At the DFT-PBEsol level, SiC [I2<sub>1</sub>2<sub>1</sub>2<sub>1</sub>] (under 10 GPa pressure) shows a volume per atom of 10.3 Å3/atom. In experiments on SiC (R3m) at ambient pressure, the volume is 10.33 Å³/atom (diffraction).
At the DFT-HSE06 level, Ta<sub>3</sub>Mn<sub>3</sub>Ir<sub>3</sub>Al<sub>2</sub>Tl [Imm2] (-1.5% biaxial strain parallel to (001)) shows a volume per atom of 14.4 Å3/atom.